First-principles data

* sodium molybdenum oxide (NaMoO2) (R-3m): DFT-r2SCAN highest magnetic moment on any atom 0.75 Bohr magnetons, saturation magnetization 0.00 T, unsigned degree of spin polarisation at EF 0.00 %, energy advantage of parallel spin alignment over the best alternative arrangement -29 meV per magnetic atom
* Co3Rh8Ga5 intermetallic (Pm-3m): DFT-r2SCAN highest magnetic moment on any atom 2.12 Bohr magnetons, saturation magnetization 0.46 T, unsigned degree of spin polarisation at EF 48 %, energy advantage of parallel spin alignment over the best alternative arrangement 43 meV per magnetic atom
* FeBeSi (P63/mmc): DFT-r2SCAN highest magnetic moment on any atom 1.42 Bohr magnetons, saturation magnetization 0.47 T, unsigned degree of spin polarisation at EF 5 %, energy advantage of parallel spin alignment over the best alternative arrangement 14.7 meV per magnetic atom
* Cr2Ge (P-62m): DFT-r2SCAN highest magnetic moment on any atom 3.32 Bohr magnetons, saturation magnetization 0.04 T, unsigned degree of spin polarisation at EF 36 %, energy advantage of parallel spin alignment over the best alternative arrangement -229.8 meV per magnetic atom
* indium chromium oxide (In3CrO6) (R-3): r2SCAN+U (remark: the magnetic order is undecided) highest magnetic moment on any atom 2.48 Bohr magnetons, saturation magnetization 0.00 T, energy advantage of parallel spin alignment over the best alternative arrangement -2 meV per magnetic atom
* vanadium tin arsenide (VSnAs2) (P63/mmc): r2SCAN+rVV10 (remark: the magnetic order is undecided) highest magnetic moment on any atom 0.87 Bohr magnetons, saturation magnetization 0.00 T, unsigned degree of spin polarisation at EF 0.00 %, energy advantage of parallel spin alignment over the best alternative arrangement -3 meV per magnetic atom
* Li2NiGeO4 (Imma): r2SCAN+U highest magnetic moment on any atom 1.65 Bohr magnetons, saturation magnetization 0.00 T, energy advantage of parallel spin alignment over the best alternative arrangement -122 meV per magnetic atom
* tin niobium fluoride (SnNbF6) (C2/m): HSE06+D3 highest magnetic moment on any atom 0.53 Bohr magnetons, saturation magnetization 0.00 T, energy advantage of parallel spin alignment over the best alternative arrangement -4 meV per magnetic atom
* niobium chromium carbide (Nb2Cr4C3) (P4/nmm): DFT-r2SCAN (remark: the magnetic order is undecided) highest magnetic moment on any atom 2.85 Bohr magnetons, saturation magnetization 0.00 T, unsigned degree of spin polarisation at EF 0.00 %
* CoRh2 intermetallic (R-3m): DFT-r2SCAN (remark: the magnetic order is undecided) highest magnetic moment on any atom 2.09 Bohr magnetons, saturation magnetization 0.00 T, unsigned degree of spin polarisation at EF 0.00 %, energy advantage of parallel spin alignment over the best alternative arrangement -2 meV per magnetic atom
* MnTi2F9 (P-3m1): DFT-r2SCAN (remark: the magnetic order is undecided) highest magnetic moment on any atom 4.20 Bohr magnetons, saturation magnetization 0.38 T, unsigned degree of spin polarisation at EF 100 %, energy advantage of parallel spin alignment over the best alternative arrangement 0.0 meV per magnetic atom
* B2 VFe: DFT-r2SCAN highest magnetic moment on any atom 2.46 Bohr magnetons, saturation magnetization 0.37 T, unsigned degree of spin polarisation at EF 33 % [expt.: ordered moment = 0.91 μB (for Fe, ordered alloy, average Fe moment), saturation moment per atom = 0.41 μB (saturation magnetisation)]
* NaSr5Ni5O15 (P1): r2SCAN+U highest magnetic moment on any atom 0.92 Bohr magnetons, saturation magnetization 0.04 T
* lanthanum chromium arsenide (LaCr3As3) (P4/nmm): r2SCAN+rVV10 (remark: the magnetic order is undecided) highest magnetic moment on any atom 3.29 Bohr magnetons, saturation magnetization 0.00 T, unsigned degree of spin polarisation at EF 0.00 %, energy advantage of parallel spin alignment over the best alternative arrangement -131 meV per magnetic atom
* NiPtGeO5 (P-1): r2SCAN+U highest magnetic moment on any atom 1.69 Bohr magnetons, saturation magnetization 0.00 T, energy advantage of parallel spin alignment over the best alternative arrangement -2 meV per magnetic atom
* sodium copper vanadium fluoride (NaCuVF7) (C2/c): r2SCAN+U highest magnetic moment on any atom 0.76 Bohr magnetons, saturation magnetization 0.00 T, energy advantage of parallel spin alignment over the best alternative arrangement -17 meV per magnetic atom